DFT results

DFT (PBEsol) gives Mg4Zn4S5Se3 (space group R3m) (-3% biaxial strain in the (0001) plane) a volume per atom of 21.2 Å^3/atom.

DFT (PBEsol) gives SiSn (space group Pm-3m) a D(E) averaged from about 0.2 eV below to about 0.2 eV above EF of 0.558 states/eV per atom and an average electron speed at the Fermi level of 13.59 10⁵ m/s.

r2SCAN meta-GGA predicts that cubic Laves phase NaAu₂ (biaxially strained by -1% in the (001) plane) has a N(EF) of 0.225 states/eV per atom, a strain energy Es of 1.252 meV per atom and a mean in-plane stress σ∥ (positive = tensile) of -1.022 GPa.

r2SCAN meta-GGA predicts that Ge1 In2 O7 Si1 (space group Cm) ((001) in-plane biaxial strain of +3%, no out-of-plane cell relaxation) has a strain energy Es of 20.82 meV per atom and a mean in-plane stress σ∥ (positive = tensile) of 8.943 GPa.

r2SCAN meta-GGA predicts that Ir1 Si2 (space group Fm3̄m) (+1.2% uniaxial strain parallel to [001]) (remark: without LO-TO splitting) has a maximum zone-center phonon frequency (no LO-TO splitting) of 315 cm⁻¹.

DFT (PBEsol) predicts that 8H-zinc sulfide (space group P6₃mc) has a directional harmonic mean hole mass ⟨1/mh*⟩⁻¹ of 0.388 m_e. As measured, ZnS (phase not stated) has a hole mass of 0.57 m_e (average weighted mass).

PBE+D3(BJ) predicts that ordered In₀.₇₅Ga₀.₂₅Se (space group P3m1) (remark: doubtful: the gap is so narrow that the bands may be inverted) has a directional harmonic mean hole mass ⟨1/mh*⟩⁻¹ of 0.106 m_e.

DFT-LDA predicts that Fe1 K1 Se2 (space group C2/c) (biaxially strained by +1.5% in the (001) plane) has a maximum local spin moment of 2.522 μ_B and a directional harmonic mean hole mass ⟨1/mh*⟩⁻¹ of 0.959 m_e. Measurements on unstrained Fe1 K1 Se2 (C2/c) find an ordered moment of 3 μB (powder, for Fe, neutron diffraction).

r2SCAN meta-GGA predicts that Mo3 Nb1 S4 Se4 (space group P3m1) (remark: doubtful: it includes the strain energy of another functional's geometry) has a formation energy per atom of -0.91 eV/atom.

PET-OMat-S (machine-learned potential) predicts that zeta′-Au₅Sn has a formation energy per atom of -0.06 eV/atom. When it is measured, the formation enthalpy is -34.8 kJ/mol (ζ′, hcp).

DFT-LDA predicts that Al1 Ga3 N3 Sb1 (space group P3m1) ((0001) in-plane biaxial strain of +3%, no out-of-plane cell relaxation) (remark: doubtful) has a D(E) averaged from about 0.2 eV below to about 0.2 eV above EF of 0.127 states/eV per atom.

GFN1-xTB (tight binding) gives ordered WSe₀.₂₅S₁.₇₅ (space group Cm) (biaxially strained by -0.8% in the (100) plane) a directional harmonic mean hole mass ⟨1/mh*⟩⁻¹ of 0.713 m_e, a strain energy Es of 1.614 meV per atom and a mean in-plane stress σ∥ (positive = tensile) of -1.921 GPa.